First-principles data

PtNi6 in C2/m, no. 12, spin polarisation off | LDA | cell length a 10.50 angstrom | lattice constant b 2.547 angstrom | length of lattice vector c 6.035 angstrom | volumetric mass density 12.02 g/cm3 | average distance from each atom to its closest neighbor 2.415 angstrom
GeSSe in P63mc | PBE+D3(BJ) | volumetric mass density 4.885 g/cm3 | average distance from each atom to its closest neighbor 2.481 angstrom | cell length a 3.505 angstrom | length of lattice vector c 11.74 angstrom | mean Ge-site bond distance (CN = 6) 2.495 angstrom [lab value: GeSSe (α): density = 4 g/cm³]
Li2SnTeO6 in R3, no. 146 | MACE-MPA-0+D3(BJ) (machine-learned potential) | formation energy per atom -1.81 eV per atom
cubic gallium arsenide, (001) plane strained biaxially by +1.5% | GFN1-xTB (tight binding) (remark: without LO-TO splitting) | highest phonon wavenumber at q = 0 (without LO–TO splitting) 208 cm⁻¹ [lab value: unstrained GaAs (F-43m): highest zone-centre phonon = 269 cm⁻¹ (far-infrared ellipsometry)]
α-MoSi2 in I4/mmm | PET-MAD-S 1.6 (machine-learned potential) | total energy with respect to the P6222 structure -32.03 meV/atom
ScGe2SbTe5 in P3m1, at 0.5 GPa | rev-vdW-DF2 | relative volume change -1.137 %
SiGe in R-3m, no. 166 | rev-vdW-DF2 | mean atomic volume 22.0 Å3/atom
LiMgHBr2 in P2/m, no. 10 | MACE-MPA-0 (machine-learned potential) | formation energy per atom -1.12 eV per atom